B2 CoGa: calculated and measured properties

### Lattice constant a
| source | value | notes |
|---|---|---|
| r2SCAN | 2.844 Å | calculated |
| PBEsol | 2.84 Å | calculated |
| PBE | 2.883 Å | calculated |
| measured | 2.87 Å | CsCl (B2) type |
| measured | 2.875 Å | B2 |
| measured | 2.86 Å | B2 |
| measured | 2.882 Å | CsCl type |

### Formation energy
| source | value | notes |
|---|---|---|
| optPBE-vdW | -0.241 eV/atom | calculated |
| PW91 | -0.275 eV/atom | calculated |
| PET-OMat-S (machine-learned potential) | -0.269 eV/atom | calculated |
| r2SCAN | -0.189 eV/atom | calculated |
| WC | -0.312 eV/atom | calculated |
| PBEsol | -0.331 eV/atom | calculated |
| OFR2 | -0.259 eV/atom | calculated |
| HSE06 | -0.065 eV/atom | calculated |
| PBE | -0.252 eV/atom | calculated |
| LDA | -0.4 eV/atom | calculated |
| RPBE | -0.228 eV/atom | calculated |
| MACE-MPA-0 (machine-learned potential) | -0.294 eV/atom | calculated |
| rSCAN | -0.213 eV/atom | calculated |
| TM | -0.383 eV/atom | calculated |
| measured | -71 kJ/mol, or -0.37 eV/atom | formation enthalpy, B2 |

### Volume
| source | value | notes |
|---|---|---|
| HSE12 | 11.34 Å³/atom | calculated |
| r2SCAN+SOC | 11.5 Å³/atom | calculated |
| r2SCAN | 11.5 Å³/atom | calculated |
| vdW-DF-cx | 11.75 Å³/atom | calculated |
| WC | 11.68 Å³/atom | calculated |
| MACE-MPA-0 (machine-learned potential) | 11.97 Å³/atom | calculated |
| HSE06 | 11.44 Å³/atom | calculated |
| LDA | 11.12 Å³/atom | calculated |
| PBEsol | 11.45 Å³/atom | calculated |
| TM | 11.48 Å³/atom | calculated |
| BLYP | 12.51 Å³/atom | calculated |
| CHGNet 0.3.0 (machine-learned potential) | 11.97 Å³/atom | calculated |
| PBE | 11.98 Å³/atom | calculated |
| PET-OMat-S (machine-learned potential) | 11.98 Å³/atom | calculated |
| measured | 11.92 Å³/atom | diffraction |
| measured | 11.98 Å³/atom | diffraction |